monoclinic KH2PO3Te (space group No. 8)
functional: PBE0@PBE
calculated bandgap energy: 4.85 eV

tetragonal RhCo3Ni2Ga6 (space group No. 139)
functional: PBEsol
average DOS within approximately ±0.4 eV of the Fermi level: 0.581 states/eV per atom
DOS spin polarization near E_F: -4.78 %
maximum spin magnetic moment on a single atom: 0.508 Bohr magnetons

NbCoNiAl (space group P4/nmm)
functional: PBEsol+SOC
remark: doubtful
net magnetization: 0.28 μB per atom

orthorhombic Cs2AuBi (space group No. 63)
functional: PBEsol
aggregate shear-wave velocity V_S: 0.820 km s⁻¹
θ_D from elastic constants: 78.65 K

trigonal ordered Cd0.875Zn0.125S0.75Se0.25 (space group No. 156)
functional: Stillinger-Weber (force field)
bulk modulus K: 62 GPa

orthorhombic C4H6I2N2Zn (space group No. 63), external pressure of 2 GPa
functional: LDA
V/N: 13.8 Å^3/atom
measured: C4H6I2N2Zn (Cmcm) at ambient pressure: volume 17.37 Å³/atom (220 K, diffraction)

Ta6O (space group C2/m)
functional: HSE06
heat of formation: -0.61 eV atom⁻¹

orthorhombic Be8ZrTa3 (space group No. 69)
functional: PBEsol
bulk modulus K: 163 GPa